Calculated properties

BrI₃Tl₂ (P4/mmm) | r2SCAN+rVV10 | volume: 40 Å³ per atom
Bi₈CuPt₃ (R3̄) | r2SCAN+rVV10 | volume: 25 Å³ per atom
BaBiPd (P6₃/mmc) | r2SCAN+rVV10 | volume: 31 Å³ per atom
KICl4 (I4/mcm) | r2SCAN+rVV10 | volume: 31 Å³ per atom [measured: KICl4 (P21/c): volume = 32.35 Å³/atom (diffraction)]
Ca₂Pd (P6̄2m) | PBEsol | volume: 26 Å³ per atom
Nb₃S₈Sc (P3̄m1) | r²SCAN | volume: 21 Å³ per atom
ClPZr (Pmmn) | r²SCAN | volume: 25 Å³ per atom
YAB (YAB) | r2SCAN+rVV10 | volume: 9 Å³ per atom [measured: volume = 9.02 Å³/atom (diffraction)]
AlNa₃P₂ (Ibam) | r2SCAN+rVV10 | volume: 22 Å³ per atom [measured: volume = 22.63 Å³/atom (diffraction)]
YCu (Cmcm) | r²SCAN | volume: 22 Å³ per atom
F₄GaLi (P2/c) | r²SCAN | volume: 10 Å³ per atom
BaH2S2 (R-3m) | r²SCAN | volume: 22 Å³ per atom